Calculated properties

Calculations on WGe2 [I4/mmm] (+2.4% biaxial strain in the (110) plane) with HSE12s yield a calculated band gap of 0.00 eV.
In the lab, unstrained Ga2S3 (Cc) shows a band gap of 2.8 eV. With mBJ, we obtain for tetragonal gallium sesquisulfide (Ga<sub>2</sub>S<sub>3</sub>) [I4<sub>1</sub>md] (+2% uniaxial strain parallel to [001]) a calculated band gap of 3.74 eV.
With HSE06, we obtain for Sn5STe4 [R3m] a calculated band gap of 0.00 eV.
Calculations on tetragonal Pb<sub>4</sub>CaSe<sub>5</sub> [I4/m] with r2SCAN yield a calculated band gap of 1.32 eV.
Calculations on monoclinic Al<sub>2</sub>Mo<sub>2</sub>La<sub>2</sub>C [C2/m] (in the La<sub>2</sub>Fe<sub>2</sub>Al<sub>2</sub>C lattice) with PBEsol yield a calculated band gap of 0.00 eV.
Measurements on unstrained InSe (P63/mmc) find a band gap of 1.34 eV (single crystal, 17 K, optical absorption edge). With DD-r2SCANH, we obtain for β-indium monoselenide (uniaxial [0001] strain of +2%, laterally clamped) a calculated band gap of 1.70 eV.
With PBEsol+D3(BJ), we obtain for monoclinic SnCdCu<sub>2</sub>STe<sub>3</sub> [Cm] a calculated band gap of 0.00 eV.
With rev-vdW-DF2, we obtain for MgZrZn [P4/nmm] a calculated band gap of 0.00 eV.
Calculations on orthorhombic Al<sub>4</sub>Ni<sub>2</sub>IrRu [Pmm2] ((001) biaxial strain, ε = +2.25%) with TPSS yield a calculated band gap of 0.00 eV.
With rev-vdW-DF2, we obtain for trigonal SnSeTe [P-3m1] a calculated band gap of 0.00 eV.
Calculations on tetragonal Hf<sub>3</sub>Sr<sub>4</sub>O<sub>10</sub> [I4/mmm] (under 10 GPa pressure) with HSE06 yield a calculated band gap of 5.32 eV.
With PBEsol+SOC, we obtain for tetragonal Ga<sub>3</sub>Np [P4/mmm] (+2.25% uniaxial strain parallel to [110]) (remark: not the ground state) a calculated band gap of 0.00 eV.
With rMS-RPBEl, we obtain for hexagonal Al<sub>3</sub>RuHf<sub>2</sub> [P6<sub>3</sub>/mmc] (+3.6% uniaxial strain parallel to [11-20]) a calculated band gap of 0.00 eV.
Calculations on orthorhombic YLa<sub>2</sub>SbP [Pmc2<sub>1</sub>] with PBEsol yield a calculated band gap of 0.00 eV.
Calculations on monoclinic AuIr<sub>3</sub>Hf<sub>4</sub> [Pm] with HSE06 yield a calculated band gap of 0.00 eV.
Calculations on V3Ta5 [P4/mmm] with WC yield a calculated band gap of 0.00 eV.